Calculated properties

A neutral Ge vacancy in Mg2GeHfO6 (R3) (40-atom cell, from the pure elements) was studied in PBEsol, where its E_f equals 10.9 eV.

Within HSE06+D3(BJ), the (11-20) surface of CuPt-ordered In2SbAs (R3m) (9.1 Å film) is found to have a calculated band gap of 1.2 eV. As measured, InAs0.50Sb0.50 (alloy, zinc blende, F-43m) has a band gap of 0.11 eV (film, 5 K, magneto-infrared transmission).

The (010) surface plane of orthorhombic YAlGe (Cmcm) (film thickness 15.5 Å) was studied in PET-OMat-S (machine-learned potential), where its surface energy γ equals 1.2 J m-2.

Within MACE-MPA-0 (machine-learned potential), the V(Co)[0] defect in rhombohedral IrCo (R-3m) (Ir-rich limit, 32-atom supercell under -1.5% (0001) biaxial strain ({111} of the parent cubic lattice)) (remark: not the ground state) is found to have an E_f of 1.7 eV.

The O(i)[0] defect in rhombohedral ScInGa2O6 (R3) (40 atoms per supercell) was studied in PBEsol, where its maximum atomic displacement in the host lattice equals 0.583 angstrom.

Within RPBE, the (001) surface plane of tetragonal Ti3CN2 (I4/mmm) (film thickness 6.4 Å) is found to have an electronic density of states near the Fermi level (within about 0.2 eV) of 0.332 states/eV per atom.

Within PBE, Mn substituting for Cu in RhCuAl4 (I422) (1 in 4) is found to have an electronic density of states near the Fermi level (within about 0.4 eV) of 0.436 states/eV per atom, a degree of spin polarisation around EF of -2.61 % and a maximum spin magnetic moment on a single atom of 1.752 μB.

rhombohedral YInTeSe (R3m) was studied in PBEsol, where its mean atomic volume equals 30 A^3/atom.

Within r²SCAN, hcp Cu (P63/mmc) is found to have a mean atomic volume of 11 A^3/atom. Experiment gives Cu (Fm-3m) a volume of 11.81 Å³/atom (diffraction).

Within PBEsol, HfSiC2 (P63mc) is found to have a calculated band gap of 1.0 eV.

The (11-20) surface of Sn2GeSeTe2 (P3m1) (8.5 Å film) was studied in PW91, where its E_vac − E_CBM equals 4.0 eV.

Within PBE, the (100) surface plane of orthorhombic Li2BaSi (Pmmn) (film thickness 4.7 Å) is found to have an average nearest-neighbor distance ⟨dNN⟩ of 2.730 angstrom, a height difference between the highest and lowest nuclei in the film of 2.610 angstrom and a shortest nearest-neighbor distance of 2.582 angstrom.

The (100) surface plane of tetragonal TiAg (P4/nmm) (film thickness 8.5 Å) was studied in LDA, where its vacuum work function equals 4.0 eV.

Within PBE, rhombohedral BiTiO3 (R-3c) is found to have an electronic density of states near the Fermi level (within about 0.4 eV) of 0.455 states/eV per atom.

orthorhombic In4PAs3 (Pmm2) was studied in PBEsol, where its mean atomic volume equals 28 A^3/atom.

Within PBEsol, the V(W)[0] defect in scheelite-type strontium tungstate (vs. pure elements, 24 atoms/cell) is found to have an E_f of 17.5 eV.

The (110) surface of MnZn (Pm-3m) (8.5 Å film) was studied in PBE (remark: not the ground state; doubtful), where its degree of spin polarisation around EF equals -60.36 %.

Within MACE-MPA-0 (machine-learned potential), the Sc(Y)[0] defect in monoclinic Y2Sc2InN5 (C2/m) (vs. pure elements, 30 atoms/cell) is found to have an E_f of -0.4 eV.

Within PBEsol, the Al(Ga)[0] defect in monoclinic Al2GaAs3 (Cc) (36 atoms per supercell) is found to have an average displacement of first-nearest-neighbor atoms away from the defect site of -0.006 angstrom and a maximum atomic displacement in the host lattice of 0.007 angstrom.

SnBiSbTe4 (R3m) was studied in HSE06, where its calculated lowest direct bandgap equals 0.510 eV.

A slab cut parallel to the (100) plane of NaAlSi (ca. 8 Å thick, outermost aluminum exchanged for magnesium) was studied in PBEsol, where its vacuum work function equals 3.7 eV.

Within HSE06@PBE, the (100) surface of HPbOBr (Pnma) (7.3 Å film) is found to have a valence band maximum below the vacuum level of 7.2 eV.

Within LDA, the V(Sb)[0] defect in trigonal Ge2SbGaTe5 (P3m1) (vs. pure elements, 36 atoms/cell) is found to have an E_f of 1.0 eV.

zincblende gallium phosphide was studied in PBEsol, where its a-axis length equals 5.436 angstrom, its crystal density equals 4.164 g/cm3, its average nearest-neighbor distance ⟨dNN⟩ equals 2.354 angstrom and its mean P–neighbor distance (4 nearest neighbors) equals 2.354 angstrom. Measurements on it find a = 5.45 Å (300 K) and a density of 4.13 g/cm³ (theoretical density).

Within PBEsol, the (010) surface of HgZn3S4 (Cm) (7.7 Å film) is found to have a calculated lowest direct bandgap of 1.997 eV.

Mn substituting for Cr in CuCrO2 (C2/m) (1 in 8) was studied in PBEsol, where its a-axis length equals 4.936 angstrom, its b equals 2.978 angstrom, its unit cell dimension c equals 5.964 angstrom, its mean dopant–neighbour distance over the 6 closest atoms equals 2.007 angstrom and its change in cell volume per atom equals 0.625 %.

The (001) surface of TaSi2 (I4/mmm) (8.2 Å film) was studied in PBEsol, where its electronic density of states near the Fermi level (within about 0.2 eV) equals 0.383 states/eV per atom.

Si substituting for Ge in LiBe2PbGe (P4/nmm) (1 in 6) was studied in PBE, where its a-axis length equals 3.907 angstrom, its unit cell dimension c equals 11.07 angstrom, its mean dopant–neighbour distance over the 4 closest atoms equals 2.342 angstrom and its change in cell volume per atom equals -0.967 %.

Within r²SCAN, a slab cut parallel to the (100) plane of AlCu (slab thickness of about 11 Å) is found to have a vacuum work function of 4.7 eV.

Within vdW-DF-cx, the (11-20) surface plane of hexagonal CoCu (P-6m2) (film thickness 6.2 Å) is found to have a calculated band gap of 0.0 eV.

Bi substituting for Sn (site 1 of 3) in Sn3SiGe4 (Cm) (1 in 12) was studied in r²SCAN (remark: doubtful: it includes the strain energy of another functional's geometry), where its ΔE_sub equals 0.7 eV.

An atomically thin sheet of orthorhombic germanium monosulfide (2 layers thick) was studied in HSE06@PBE, where its calculated lowest direct bandgap equals 2.118 eV. Experiment gives bulk GeS (Pnma) a smallest direct gap of 1.59 eV (single crystal, 295 K, photoreflectance).